Calculated properties

| Compound | Space group | System | Method | Remark | Ionisation energy [eV] | measured |
|---|---|---|---|---|---|---|
| MnS₂O₆F₂ | P-3, No. 147 | isolated sheet, 2L | LDA+U | - | 7.1 | - |
| Hf2ZrSe6 | C2/m | sheet, 2 layers | HSE06@PBE | - | 6.0 | - |
| AgPS | Pnma, No. 62 | (1 0 0) slab, 5.9 Å thick layer | HISS | - | 5.3 | - |
| InGeO3 | P-31m | (10-10) surface, 18.5 Å film | r²SCAN-L | - | 5.6 | - |
| BaSr2RhO5 | Immm | (100) surface, 3.8 Å film | hybrid DFT (HSE06) | - | 3.6 | - |
| Ge₂SSe | Pmc2₁, No. 26 | isolated sheet, 2L | PBE0@PBE | doubtful | 5.1 | Ge2SSe (alloy, Pnma): ionisation energy 5.6 eV (XPS) |
| Cs₂AsF₅ | I4mm, No. 107 | (1 0 0) slab, 16.5 Å thick layer | DFT (PBEsol) | - | 6.2 | - |
| MgZnS₂ | Pmc2₁, No. 26 | (0 1 0) slab, 6.8 Å thick layer | DFT (PBEsol) | - | 6.3 | - |